Task: estimate the DFT (PBEsol) result for WGeSi in F222, orthorhombic.
Answer: wavenumber of the lowest-lying optical phonon at the Brillouin zone centre (negative if imaginary) 113.3 cm^-1

Task: estimate the HSE12s result for SrIrAs in P63/mmc, hexagonal.
Answer: wavenumber of the lowest-lying optical phonon at the Brillouin zone centre (negative if imaginary) 50.04 cm^-1

Task: estimate the DFT (r2SCAN) result for MnFe2Al3 in P4/mmm, tetragonal (remark: doubtful: it relaxed to a cell whose proportions differ from the given one's by over 8%).
Answer: wavenumber of the lowest-lying optical phonon at the Brillouin zone centre (negative if imaginary) 130.4 cm^-1

Task: estimate the PET-OMat-S (machine-learned potential) result for RbKCa2Sb2 in P4mm.
Answer: wavenumber of the lowest-lying optical phonon at the Brillouin zone centre (negative if imaginary) 46.48 cm^-1

Q: What does r2SCAN+D4 give for CsNaPH in P3m1, trigonal (P = 2 GPa)?
A: The wavenumber of the lowest-lying optical phonon at the Brillouin zone centre (negative if imaginary) is 104.2 cm^-1, the average ε∞ is 4.343 and the directionally averaged long-wavelength refractive index is 2.084.

Q: What does hybrid DFT (HSE06) give for CrB-type niobium monoboride in Cmcm, orthorhombic (strained +1.5% in shear between [001] and [010])?
A: The wavenumber of the lowest-lying optical phonon at the Brillouin zone centre (negative if imaginary) is 218.2 cm^-1.

Q: What does DFT (PBEsol) give for ZrSi2Ge in I4/mmm, tetragonal?
A: The wavenumber of the lowest-lying optical phonon at the Brillouin zone centre (negative if imaginary) is 87.24 cm^-1.

Q: What does SG4 give for Ba3SrNb2O9 in P-3m1, trigonal?
A: The wavenumber of the lowest-lying optical phonon at the Brillouin zone centre (negative if imaginary) is -104.2 cm^-1.

Task: estimate the PET-OMAD-S (machine-learned potential) result for In3Ga2P4Sb in R3m, rhombohedral (+1.6% biaxial strain in (0001), no Poisson relaxation).
Answer: wavenumber of the lowest-lying optical phonon at the Brillouin zone centre (negative if imaginary) 30.87 cm^-1

Q: What does hybrid DFT (HSE06) give for D022 tantalum trialuminide (under biaxial strain of +2% in the (001) plane)?
A: The wavenumber of the lowest-lying optical phonon at the Brillouin zone centre (negative if imaginary) is 160.9 cm^-1.

In experiments on LuTaO4 (P2/c), the electronic permittivity is 4.18 (M'-type fergusonite, P2/a, ceramic, 300 K, infrared reflectivity fit).
Q: What does DFT (PBEsol) give for M'-LuTaO4 in P2/c?
A: The wavenumber of the lowest-lying optical phonon at the Brillouin zone centre (negative if imaginary) is 99.42 cm^-1, the average ε∞ is 4.807 and the directionally averaged long-wavelength refractive index is 2.192.

Task: estimate the DFT (PBEsol) result for In2AlAsSb2 in P3m1, trigonal (under biaxial strain of +2% in the (0001) plane).
Answer: wavenumber of the lowest-lying optical phonon at the Brillouin zone centre (negative if imaginary) 24.53 cm^-1